r2SCAN run on KMgSb (P4/nmm, No. 129) finished: minimum swap energy ΔE_swap over pairs of unlike atoms = 3.04 eV
r²SCANh run on Sr₁₅PdGe₁₆O₄₈ (Imm2, No. 44) finished: ΔHf = -2.35 eV per atom
r2SCAN run on TiCo₅ (Cmmm, No. 65) finished: D_calc = 8.31 g/cc, signed distance to the hull of all other phases (positive above) = 39 meV per atom, cohesive energy (E_coh) = 4.82 eV per atom, density of states at the Fermi level = 0.64 per eV per atom
r2SCAN run on BaCoSi₂ (Cmcm, No. 63) finished: volume = 20.8 Å^3/atom
r2SCAN run on Al₂₄VB₇N₃₂ (P1, No. 1) finished: D_calc = 3.27 g/cc, signed distance to the hull of all other phases (positive above) = 218 meV per atom, cohesive energy (E_coh) = 5.84 eV per atom
a search for surface states (r²SCAN) run on alpha-aluminum arsenate, face: (0 1 2), atoms: as cut finished: computed portion of the bandgap spanned by surface states = 4.37 eV, computed extension of filled surface states into the gap from the valence band edge = 2.83 eV, computed energy depth to which empty surface states extend into the bandgap = 1.54 eV
r²SCAN+rVV10 run on Sb2O2(SO3) (Aem2) finished: net magnetization = 0.00 μB/atom
r²SCAN+rVV10 run on KSn₃As₃ (Pnma, No. 62) finished: minimum swap energy ΔE_swap over pairs of unlike atoms = 0.86 eV
HSE06 run on Ba5As2O2 (C2/m) finished: computed band gap = 1.72 eV
r2SCAN run on ZrCo2Si2 (I4/mmm), (001) surface, no spin finished: WF = 3.45 eV
HSE06 run on NaGdS₂ (sodium gadolinium sulfide) (R3̄m, No. 166) finished: computed direct gap Eg^dir = 3.24 eV; vs experiment: NaGdS2 (R-3m): band gap = 3.76 eV (doped, band edge in photoluminescence excitation)
r²SCAN+D4 run on GeSbSe (C2/m, No. 12) finished: D_calc = 5.28 g/cc, signed distance to the hull of all other phases (positive above) = 62 meV per atom